Calculated properties

| Formula | Space group | Case | Method | Remark | Result | observed |
|---|---|---|---|---|---|---|
| V$_2$O$_5$ | C2/m | - | LDA | - | calculated minimum direct band gap 1.164 eV | V2O5 (Pmmn): smallest direct gap 2.3 eV (powder, diffuse reflectance) |
| HfGe | Fm$\bar{3}$m | - | r2SCAN | - | electronic DOS in a window of about ±0.2 eV centered on the Fermi energy 0.217 states/eV per atom; mean carrier speed at the Fermi energy 5.834 10⁵ m/s; shear modulus (VRH average) 60.39 GPa; modulus of elasticity (Hill average) 156.0 GPa; C$_{11}$ 286.7 GPa; C$_{12}$ 43.76 GPa | - |
| NaAg$_3$TiSe$_4$ | P$\bar{4}$3m | - | WC | - | calculated energy gap 1.1 eV | - |
| Mg$_2$PbSiAs$_4$ | I$\bar{4}$ | - | SevenNet-l3i5 (machine-learned potential) | - | bulk elastic modulus 50 GPa | - |
| InAsO3 | R3m | - | SCAN | - | E$_{form}$ -1.6 eV/atom | - |
| CdSbO2I | P21/m | - | r2SCAN0 | - | calculated minimum direct band gap 3.925 eV | - |
| Ti2Rh2Co3Ni | Fmmm | +2.4% uniaxial strain along [001], other dimensions held | r2SCAN+SOC | - | electronic DOS in a window of about ±0.2 eV centered on the Fermi energy 0.939 states/eV per atom | - |
| CSi$_{11}$ | P3m1 | - | PET-MAD-S 1.6 (machine-learned potential) | - | mean atomic volume 18 A^3/atom | - |
| Rb2SCl6 | Fm-3m | - | PBEsol | - | electron effective mass 0.53 m₀ | - |
| CoNi3 | I4/mmm | - | HSE06 | doubtful: the cell isn't fully relaxed | E$_{form}$ -0.1 eV/atom | - |
| TlAl3P4 | P3m1 | - | PET-OMat-S (machine-learned potential) | without LO-TO splitting | highest Γ-point phonon frequency 443 cm-1 | - |
| Ba$_4$BiAs$_3$O$_{10}$ | P1 | - | HSE06 | - | calculated minimum direct band gap 3.597 eV | - |